Simulation summary

* Ta2Mo2C3(001) surface [C2/m], 5.2 Å film: HSE06 computed energy gap 0.00 eV
* ScMn2Ga4 [I4/mmm]: PBEsol+DMFT max. long-lived d moment (PM state) 2.469 Bohr magnetons, maximum equal-time d-shell moment 2.974 Bohr magnetons
* Ti2Nb3N5(110) surface [I4/mmm], 4.3 Å film: SevenNet-0 (machine-learned potential) specific surface energy 1.05 J/m2
* ZrSe2 [Pca21], (100) surface, 6.7 Å film: PBEsol valence band maximum below the vacuum level 4.15 eV [measured: ZrSe2 (P-3m1): ionisation energy 6.12 eV (single crystal, (001) face, photoemission)]
* MgV2O4 [I41/amd], Cd_V center, 1 in 8: PBEsol+DMFT max. long-lived d moment (PM state) 1.842 Bohr magnetons, maximum equal-time d-shell moment 2.103 Bohr magnetons
* W7Ag(100) surface [Cmmm], 7.9 Å film: r2SCAN+SOC (remark: doubtful: it includes the strain energy of another functional's geometry) specific surface energy 3.56 J/m2
* A15 Ti3Ir [Pm-3n]: r2SCAN unit cell dimension a 4.996 Å [measured: a = 5.009 Å (A15)]
* MgLaSn [P-62m], Zr_La center, 1 in 9: BEEF-vdW (remark: doubtful: it includes the strain energy of another functional's geometry) substitution energy E_sub 1.41 eV
* La3ScO6(010) surface [Amm2], 14.0 Å film: HSE06 (remark: doubtful: the cell's symmetry or starting geometry may have kept it from a lower structure) computed minimum vertical band gap 3.811 eV
* Cu3AgHg2Si2S8 [P1]: PET-OMat-S (machine-learned potential) aggregate shear-wave velocity VS 2.161 km s⁻¹, Debye temperature (elastic) 264.1 K
* In5Al2Sb7 [Cm], Hg_Al center (site 1 of 2), 1 in 6: r2SCAN unit cell dimension a 7.911 Å, cell parameter along the b axis 4.565 Å, lattice parameter c 26.20 Å, mean dopant-site bond length (CN = 4) 2.827 Å, relative change in volume per atom 0.515 %
* Sc2InAlN4(110) surface [P4mm], 4.5 Å film: PBEsol computed energy gap 1.49 eV
* Co21B6Sn2 [Fm-3m], Cu_Co center (12-fold site), 1 in 21: BEEF-vdW density of states within about 0.4 eV of the Fermi energy 1.038 states/eV per atom, spin polarization near EF -45.69 %, net spin magnetic moment per cell 18.32 Bohr magnetons, largest atomic spin magnetic moment 1.214 Bohr magnetons
* InAlPAs [Pmm2], neutral As-on-In antisite (next to 2 As and 2 P), 32-atom cell, from the pure elements: PBEsol energy of formation 1.75 eV
* Mn3Cu4Ge2, (10-10) film, about 12 Å thick (on the ordered crystal's own axes), with Pd for the outermost Cu: PBEsol E_vac − EF 4.61 eV
* Hf3RuCu2 [P4/mmm]: PET-OMAD-S (machine-learned potential) bulk modulus 142 GPa
* MnSnS4 [P2/m], sheet, 1 layer: r2SCAN+rVV10 (remark: doubtful: it includes the strain energy of another functional's geometry) formation enthalpy -0.60 eV atom⁻¹
* Hf6Zr2CN7 [Pmmm]: optB88-vdW density of states within about 0.4 eV of the Fermi energy 0.281 states/eV per atom
* BaCu2S2 [Pnma], neutral S vacancy (site 1 of 2), 40-atom cell, from the pure elements: r2SCAN energy of formation 3.63 eV
* ordered SrSe0.8Te0.2(100) surface [I4/m], 5.0 Å film: GAM computed energy gap 2.09 eV
* NaBeSb [P63/mmc]: HSE06 atomic volume 23.1 Å³/atom [measured: volume 23.10 Å³/atom (diffraction)]
* beta-gallium monoselenide [P63/mmc]: rev-vdW-DF2 computed largest gap near EF 0.714 eV, computed energy of the lowest unoccupied state relative to the highest occupied state 0.714 eV [measured: band gap 2.0 eV]
* SrNiAl2 [R3m]: r2SCAN unit cell dimension a 4.247 Å, lattice parameter c 17.04 Å
* Sc3Ru2Co(110) surface [P4/mmm], 8.9 Å film: r2SCAN+rVV10 E_vac − EF 4.13 eV